First-principles data

ordered Sn0.75Ge0.25O (Cm, monoclinic), at 1.5 GPa | DFT-PBEsol | calculated lowest direct band-gap energy E_dir: 1.514 eV
O3RuTi (Cc, monoclinic) | SevenNet-l3i5 (machine-learned potential) (remark: without LO-TO splitting) | highest Γ-point phonon frequency: 607 cm⁻¹
CuLaOTe (P4/nmm, tetragonal), +6.75% shear strain between [110] and [001] | DFT-PBE | harmonic average of the effective mass of holes over crystal directions: 0.463 m₀ | total energy per atom referenced to zero strain: 4.299 meV/atom | shear stress: 1.410 GPa
tausonite (O3SrTi) | CHGNet 0.3.0 (machine-learned potential) | V/N: 12 Å³/atom; vs experimental value: volume = 11.91 Å³/atom (diffraction)
InNbO6Pb2 (Pmm2, orthorhombic) | rev-vdW-DF2 | mass density: 7.851 g/cm³ | ⟨dNN⟩: 2.044 Å | unit cell dimension a: 3.909 Å | b-axis length: 7.950 Å | c-axis lattice parameter: 4.888 Å | mean bond length between the Nb site and its 5 nearest neighbours: 1.949 Å
ψ-Au3In2 | DFT-PBE | unit cell dimension a: 4.677 Å | c-axis lattice parameter: 5.813 Å | mass density: 12.37 g/cm³ | ⟨dNN⟩: 2.826 Å; vs experimental value: a = 4.537, c = 5.659 Å (X-ray diffraction)
C3Nb4Ta2 (Cm, monoclinic) | DFT (LDA) (remark: doubtful: it includes the strain energy of another functional's geometry) | configurational energy relative to the ordered C2/m structure containing 50% unlike pairs: -0.539 meV/atom
CO4Si (P2_1, monoclinic), +0.8% biaxial strain in the (010) plane | PBE0@PBE | calculated VBM–CBM gap: 9.3 eV
LiCdF3 (Pm-3m) | GW (G₀W₀@LDA) | calculated lowest direct band-gap energy E_dir: 4.280 eV
marcasite-type FeSe2 (Pnnm, orthorhombic), +1% biaxial strain in the (010) plane | LDA+U | V/N: 16 Å³/atom; vs experimental value: unstrained FeSe2 (Pnnm): volume = 16.51 Å³/atom (148 K, diffraction)
Ge2MgO6Zn (R3, rhombohedral), +1.5% biaxial strain in the (0001) plane | rigid-ion Morse (force field) | V/N: 10 Å³/atom
S8Sn3Zr (R-3m, rhombohedral) | r2SCAN+D3(BJ)-ATM | lowest ω_opt(Γ) (< 0 if imaginary): 28.29 cm⁻¹
KNbSe3 (R3m, rhombohedral), at 1.5 GPa | GW (G₀W₀@LDA) | calculated lowest direct band-gap energy E_dir: 1.280 eV
PtSb2 (Pa-3, cubic), on the lattice of AuSb2 | DFT-PBE | ⟨dNN⟩: 2.812 Å | mean bond length between the Pt site and its 6 nearest neighbours: 2.812 Å
HgO2Pb (Pmma, orthorhombic) | PBE+D3(BJ) (remark: doubtful) | c-axis lattice parameter: 5.324 Å | mean bond length between the Hg site and its 5 nearest neighbours: 2.507 Å
4H-S2Sn, -1.6% biaxial strain in the (0001) plane | r2SCAN+D3(BJ) | calculated VBM–CBM gap: 1.5 eV; vs experimental value: unstrained S2Sn (4-layer polytype, P63mc): band gap = 2.22 eV (optical absorption)
MoP (P63/mmc) | PET-OMat-S (machine-learned potential) | V/N: 15 Å³/atom; vs experimental value: MoP (P-6m2): volume = 14.35 Å³/atom (diffraction)
Ge2BiSbTe5 (P1), P1 order with 56% unlike pairs | PBE0 (remark: doubtful: it includes the strain energy of another functional's geometry) | energy difference ΔE with respect to the Cm ordered configuration: -9.798 meV/atom
ordered ZnTe0.75S0.25 (Cm, monoclinic) | DFT-r2SCAN | harmonic average of the effective mass of holes over crystal directions: 0.289 m₀
Ga3In2Ti3 (P-6m2, hexagonal) | PET-OMat-S (machine-learned potential) | arithmetic mean of the Voigt and Reuss shear moduli: 27.66 GPa | VRH-averaged elastic modulus E: 74.26 GPa | elastic stiffness coefficient c11: 98.22 GPa | elastic stiffness coefficient c12: 67.58 GPa | elastic stiffness coefficient c13: 58.75 GPa | elastic stiffness coefficient c33: 146.2 GPa
face-centered cubic Mo | DFT-PBE | density of states within about 0.2 eV of the Fermi energy: 1.296 states/eV per atom | mean carrier speed at the Fermi energy: 5.324 10⁵ m/s
Au2Ni3Sn2 (C2/m, monoclinic) | PET-OMat-S (machine-learned potential) | ΔEf: 0.0 eV atom⁻¹
HgMnSSe (P3m1, trigonal), on the lattice of HgZnSSe | DFT-PBEsol | mean carrier speed at the Fermi energy: 2.098 10⁵ m/s | highest spin magnetic moment among all atomic sites: 4.208 μB
rock salt CHf, +2% uniaxial strain along [001], other dimensions held | PET-MAD-S 1.6 (machine-learned potential) | lowest ω_opt(Γ) (< 0 if imaginary): 349.4 cm⁻¹
CuPt-ordered In2PAs (R3m) | DFT-PBE | unit cell dimension a: 4.284 Å | c-axis lattice parameter: 21.00 Å | mass density: 5.008 g/cm³ | ⟨dNN⟩: 2.602 Å | distance from phosphorus to the closest atom in its first coordination shell: 2.579 Å | longest P–neighbour distance in the first coordination sphere: 2.605 Å
Mo3S8Ta (P-6m2, hexagonal), +3% biaxial strain in the (0001) plane | PBE+D3(BJ) | unit cell dimension a: 3.284 Å | c-axis lattice parameter: 23.84 Å | mass density: 5.410 g/cm³ | ⟨dNN⟩: 2.439 Å | distance from molybdenum to the closest atom in its first coordination shell: 2.430 Å | longest Mo–neighbour distance in the first coordination sphere: 2.431 Å
ReSTe (P6_3mc, hexagonal) | DFT (LDA) | density of states within about 0.2 eV of the Fermi energy: 0.748 states/eV per atom
CuGaInO4 (R3m, rhombohedral), -0.75% uniaxial strain along [11-20] | DFT-PBEsol | total magnetic moment per atom: 0.1 Bohr magnetons per atom
AlO6Pb2Ta (P4/mmm, tetragonal) | SevenNet-l3i5 (machine-learned potential) | lowest ω_opt(Γ) (< 0 if imaginary): 20.32 cm⁻¹
Fe5Ni3 (C222) | SevenNet-0 (machine-learned potential) (remark: without LO-TO splitting) | highest Γ-point phonon frequency: 281 cm⁻¹
ideal beta-cristobalite O2Si | DFT (LDA) | V/N: 17 Å³/atom; vs experimental value: volume = 15.04 Å³/atom (diffraction)
GaS4V (Cmmm, orthorhombic), at 3 GPa | DFT-PBEsol | V/N: 18 Å³/atom